Computed values

crystal	symmetry	system	method	remark	result	measured
rock salt caesium chloride	-	+2% uniaxial strain along [110]	revPBE+D3	-	volume 46.2 A^3/atom	unstrained CsCl (Fm-3m): volume 43.24 Å³/atom (diffraction)
Ta2O5	I4/mmm	at 5 GPa	optB88-vdW	-	calculated band gap 1.88 eV	Ta2O5 (phase not stated): band gap 4.0 eV (n-type)
Au₃Sn	Pm-3m	-	PBEsol	-	lowest zone-center optical phonon frequency (negative if imaginary) 47.39 cm-1	-
InAl5N6	Cm	-	PBE	-	volume 11.4 A^3/atom	-
PbCdSSe	P4/mmm	-	LDA	-	average DOS within approximately ±0.2 eV of the Fermi level 0.164 states/eV per atom; average band velocity magnitude at EF 6.423 10⁵ m/s	-
Y₃Si₆N₁₁	P4bm	at 1.5 GPa	PBE	-	volume 12.0 A^3/atom	-
Cd₂SnGeO₆	R3	-	r²SCAN0	-	calculated band gap 3.76 eV	-
AgCu₂Ti₂	R3m	-	PET-OMat-S (machine-learned potential)	-	formation energy per atom 0.10 eV per atom	-
ScLuF6	P2/m	on the lattice of YLuF6	PBE0	-	calculated minimum direct energy gap 8.355 eV	-
GaB₃N₂P₂	P3m1	-	PBE	-	calculated band gap 0.59 eV	-
AlSn₂N	P6₃/mmc	-	PBE	-	volume 19.1 A^3/atom	-
Sc₂Pt₃Si₂	Pbam	+2.25% biaxial strain in the (010) plane	PBE	-	maximum first-shell Pt–neighbour separation r_max 2.564 Å; εzz (z normal to the (010) plane) -1.493 %	-
zirconium disulphide	I4₁/amd	-	PBEsol	doubtful: it includes the strain energy of another functional's geometry	formation energy per atom -1.48 eV per atom	ZrS2 (P-3m1): formation enthalpy -135.3 kcal/mol (298 K)
Fe₃CoNi₈	P2/m	+2.25% uniaxial strain along [001]	EAM (force field)	-	energy relative to the unstrained structure 2.303 meV/atom; uniaxial normal stress (compression negative) 2.939 GPa	-
Zr₃VS₈	P2/m	-	PBE+D3(BJ)	-	theoretical density 3.952 g/cc; ⟨dNN⟩ 2.487 Å; lattice parameter a 6.129 Å; b 3.538 Å; c lattice constant 11.26 Å; ∠(a, c) of the conventional cell 90.16 degrees	-
TiTaSiGe	Pmm2	-1.6% biaxial strain in the (010) plane	PBEsol	-	maximum first-shell Ta–neighbour separation r_max 3.099 Å; εzz (z normal to the (010) plane) 1.617 %	-
ordered WS₁.₅Te₀.₅	Imm2	+2.4% biaxial strain in the (010) plane	PBE	-	calculated minimum direct energy gap 0.295 eV	-
Pb4SnS5	I4/mmm	-	PBEsol	-	theoretical density 7.294 g/cc; ⟨dNN⟩ 2.906 Å; lattice parameter a 4.147 Å; c lattice constant 29.33 Å; average distance from the S site to its 6 nearest neighbors 2.933 Å	-
HfWSi4	C2/m	-	PBE	-	average DOS within approximately ±0.2 eV of the Fermi level 0.289 states/eV per atom	-
MgZn₂O₃	Cmc2₁	Cmc21 order with 56% unlike pairs	rigid-ion Morse (force field)	-	volume 11.8 A^3/atom	-
Li₃Hg	Fm-3m	+1.6% biaxial strain in the (110) plane	revPBE	-	calculated band gap 0.00 eV	-
ordered Ga₀.₅Al₀.₅N	P3m1	P3m1 order with 38% unlike pairs	PET-MAD-S 1.6 (machine-learned potential)	-	volume 10.9 A^3/atom	-
SnSi₂O₆	C2	-	LDA	-	average distance from the Sn site to its 4 nearest neighbors 1.927 Å	-
In₂B₂P₃Sb	Cmm2	-	PBE	-	volume 20.2 A^3/atom	-